DFT results

compound  space group  system  method  remark  result  expt.
CmO2  Fm-3m  (111) surface, 9.3 Å film  r²SCAN  -  net spin moment 2.00 Bohr magnetons per atom  -
B20 RuGe  P213  Sn substituting for Ge, 1 in 16  EV93  -  computed highest occupied to lowest unoccupied eigenvalue gap 0.106 eV  -
Ni2 P2 Ta1  P-3m1, No. 164  (10-11) surface, 13.8-Å-thick slab  GGA-PBEsol  -  specific surface energy 1.23 J/m2  -
P2 Sb1 Sr4  I-42d, No. 122  neutral antisite antimony on the phosphorus sublattice, simulation box of 28 atoms  r²SCAN  -  mean outward NN displacement Δr around the defect 0.121 Å; max. displacement of host atoms 0.172 Å  -
Ba3 Fe2 Hf1 O9  P-3m1, No. 164  neutral barium vacancy defect (site 1 of 2), simulation box of 30 atoms  GGA-PBEsol  doubtful: the moment doesn't fit the electron count, so bands are partly filled on this k-mesh  M_tot per cell 13.53 μB; maximum atom-resolved spin moment 2.906 μB  -
N2 O1 Ta1 Y1  Pnma, No. 62  (1 0 0) surface, 11.4-Å-thick slab  SevenNet-l3i5 (machine-learned potential)  -  specific surface energy 1.30 J/m2  -
Ge1 Hf1 Pt1  Pnma, No. 62  (0 0 1) surface, 15.3-Å-thick slab  mBEEF  doubtful: it includes the strain energy of another functional's geometry  specific surface energy 2.18 J/m2  -
Fr1 Li1 Mg1 Te2  I-4m2, No. 119  neutral lithium vacancy defect, 25-atom supercell, referenced to the pure elements  GGA-PBEsol  -  E_f 2.79 eV  -
AgZnIn  P3m1  Cd substituting for In, 1 in 9  HISS  doubtful  electronic DOS in a window of about ±0.4 eV centered on the Fermi energy 0.249 states/eV per atom  -
Mg2NbPd3  P4/mmm  (110) surface, 8.2 Å film  LDA  -  work function Φ 4.43 eV  -
ordered Mg₀.₂₅Zn₀.₇₅O  Cmcm, No. 63  (1 1 0) surface, 11.0-Å-thick slab  HSE06  -  computed bandgap energy 3.18 eV  Mg0.25Zn0.75O (alloy, wurtzite, P63mc): band gap = 3.8 eV (film, 300 K, optical absorption)
Ir1 Li1 O6 Pb2  R3, No. 146  -  r²SCAN  -  unit-cell edge length a 5.587 Å; unit-cell edge length c 13.95 Å  -
ordered Si₀.₅Ge₀.₅  P2₁/m, No. 11  (0 1 0) surface, hydrogen-terminated film, 5.9 Å thick  HSE06  -  distance between the slab's top and bottom atomic planes, not counting H 3.981 Å; shortest distance between non-H atoms 2.347 Å  -
Mo1 Rh1  P4/mmm, No. 123  (1 1 0) surface, 5.8-Å-thick slab  r²SCAN  -  specific surface energy 3.15 J/m2  -
Ca3 N1 Zn1  Pm-3m, No. 221  oxygen atom occupying a nitrogen lattice site, 1/8 substitution  MACE-MPA-0 (machine-learned potential)  -  substitutional energy -3.77 eV  -
Cu₃Ge (copper germanide)  P6₃/mmc, No. 194  -  r²SCAN  -  unit-cell edge length a 5.236 Å; unit-cell edge length c 4.169 Å  a = 4.169, c = 7.499 Å (D0_18, phase stable above 636 C)
Cd3 Mg3 S1 Te5  P3m1, No. 156  neutral cadmium vacancy defect (next to 4 Te), 48-atom supercell, referenced to the pure elements  PET-MAD-S 1.6 (machine-learned potential)  -  E_f 2.32 eV  -
ordered LaFeGe₀.₅Si₀.₅  P4mm, No. 99  neutral antisite germanium on the silicon sublattice, 24-atom supercell, referenced to the pure elements  r2SCAN+rVV10  -  E_f 0.22 eV  -
Zr2CS MAX phase  P63/mmc  neutral Zr vacancy, 32-atom cell, from the pure elements  AM05  doubtful: it includes the strain energy of another functional's geometry  E_f 5.09 eV  -
Ca1 Cu2 Mg1 P2  P-3m1, No. 164  -  HISS  -  electronic DOS in a window of about ±0.4 eV centered on the Fermi energy 0.019 states/eV per atom  -
Br6 K2 V1  C2/m, No. 12  -  GGA-PBEsol  -  atomic volume 29.2 Å3/atom  -
ordered CdSe₀.₆₂₅Te₀.₃₇₅  P3m1, No. 156  bromine atom occupying a tellurium lattice site (site 1 of 3), 1/9 substitution  GGA-PBEsol  -  computed highest occupied to lowest unoccupied eigenvalue gap 0.000 eV  -
Sr3Au6Zn3AlGa2  F222  -  GGA-PBEsol  -  E_f -0.55 eV/atom  -
Mo1 Re1 Se4  Pmmn, No. 59  freestanding sheet, number of layers: 4  LDA  -  work function Φ 4.48 eV  -